Calculated properties

Task: estimate the SCAN+rVV10 result for MgPb2SnS4 (space group P2/m) (+2.4% uniaxial strain along [100]).
Answer: total energy per atom referenced to zero strain 2.532 meV atom⁻¹ and uniaxial stress (+ tensile, − compressive) 1.525 GPa

Task: estimate the r²SCAN result for CdRuCaH₆ (space group Cm, No. 8).
Answer: D_calc 5.048 g/cm3, mean nearest-neighbour distance 1.862 Å, a 8.560 Å, cell parameter along the b axis 4.943 Å, unit cell dimension c 4.943 Å and lattice angle β of the conventional cell 125.3 deg

Task: estimate the GGA-PBEsol result for AlAgTe₂ (space group I4̄2d, No. 122) (under uniaxial strain of -1.6% in the [110] direction) (remark: without LO-TO splitting).
Answer: maximum zone-center phonon frequency (no LO-TO splitting) 316 cm-1

Q: What does DFT-LDA give for ordered W₀.₂₅Mo₀.₇₅C (space group Pmm2, No. 25)?
A: The electronic density of states near the Fermi level (within about 0.2 eV) is 0.200 states/eV per atom.

Task: estimate the LDA (VWN) result for orthorhombic PbCl₂.
Answer: calculated min. direct gap 3.762 eV
Measurements on PbCl2 (Pnma) find a band gap of 4.86 eV (orthorhombic, 5 K, from n=1 and n=2 excitons, assumed hydrogenic, exciton series).

Task: estimate the r²SCAN+rVV10 result for AlRu₂Si (space group Fm3̄m, No. 225) (under uniaxial strain of -0.5% in the [110] direction).
Answer: electronic density of states near the Fermi level (within about 0.2 eV) 0.389 states/eV per atom and ⟨v_F⟩ 6.674 10⁵ m/s

Q: What does PET-OMAD-S (machine-learned potential) give for SnIn₂S (space group I4̄2d, No. 122)?
A: The E_f is -0.19 eV atom⁻¹.

Task: estimate the GFN1-xTB (tight binding) result for 4H-SiC (space group P63mc) (at 7.5 GPa).
Answer: average volume per atom 10.9 Å³/atom
Experimentally, SiC (R3m) at ambient pressure has a volume of 10.33 Å³/atom (diffraction).

Task: estimate the HSE result for RuSF (space group P3m1, No. 156).
Answer: maximum atom-resolved spin moment 0.626 Bohr magnetons

Task: estimate the HSE result for Ag₂YLaSr₂Se₆ (space group Cm, No. 8).
Answer: calculated min. direct gap 1.567 eV

Q: What does r²SCAN give for Hg₄CdMgTe₆ (space group P3m1, No. 156)?
A: The lowest zone-center optical phonon frequency (negative if imaginary) is 14.88 cm-1.

Task: estimate the r²SCAN result for ZnGe₄O₉ (space group C2, No. 5).
Answer: D_calc 5.165 g/cm3, mean nearest-neighbour distance 1.788 Å, a 7.087 Å, cell parameter along the b axis 10.40 Å, unit cell dimension c 4.843 Å and lattice angle β of the conventional cell 115.8 deg

Q: What does r²SCAN+rVV10 give for SnSe₂ (space group R3̄m, No. 166)?
A: The average volume per atom is 26.8 Å³/atom.
When SnSe2 (P-3m1) is measured, the volume is 25.74 Å³/atom (diffraction).

Q: What does GGA-PBEsol give for Al₂CS (space group P4̄m2, No. 115) (at 1.5 gigapascals)?
A: The average volume per atom is 15.0 Å³/atom.

Task: estimate the HSE result for CuNiTe (space group F4̄3m, No. 216) (at 15 gigapascals).
Answer: lowest zone-center optical phonon frequency (negative if imaginary) 154.2 cm-1

Task: estimate the WC result for Sn₂NaAgI₆ (space group R3, No. 146).
Answer: Debye temperature from elastic constants 93.68 K

Task: estimate the r²SCAN result for TaLa₂NaS₃O₃ (space group Pc, No. 7) (remark: doubtful).
Answer: conduction-band effective mass 2.44 mₑ

Q: What does GGA-PBEsol give for Cs2CaS2O8 (space group R-3m)?
A: The average volume per atom is 15.9 Å³/atom.

Q: What does TM give for Ti₂ZrHfN₄ (space group Cmmm, No. 65)?
A: The electronic density of states near the Fermi level (within about 0.2 eV) is 0.425 states/eV per atom.

Q: What does r²SCAN give for TiMoCN (space group I-4m2)?
A: The E_f is -0.82 eV atom⁻¹.

Task: estimate the SevenNet-0 (machine-learned potential) result for Sr3GeO (space group Pm-3m) (on the lattice of Ca3GeO) (remark: without LO-TO splitting).
Answer: maximum zone-center phonon frequency (no LO-TO splitting) 342 cm-1

Task: estimate the PET-MAD-S 1.6 (machine-learned potential) result for In₂AuAgZr₈ (space group C2/m, No. 12) (+2% equibiaxial strain in (001)) (remark: doubtful: it relaxed to a cell whose proportions differ from the given one's by over 8%; without LO-TO splitting).
Answer: maximum zone-center phonon frequency (no LO-TO splitting) 202 cm-1

Q: What does SCAN+rVV10 give for ordered InSb₀.₂₅As₀.₇₅ (space group Pm3̄m, No. 221)?
A: The average volume per atom is 24.0 Å³/atom.

Task: estimate the HSE result for BaRuF6 (space group R-3m) (remark: doubtful: it includes the strain energy of another functional's geometry).
Answer: E_f -2.83 eV atom⁻¹